| Crystal | Space group | System | Theory | V/N [Å^3/atom] | measured |
|---|---|---|---|---|---|
| Ge | I4/mmm | started as Immm | GFN1-xTB (tight binding) | 18 | Ge (Fd-3m): volume 22.64 Å³/atom (298 K, diffraction) |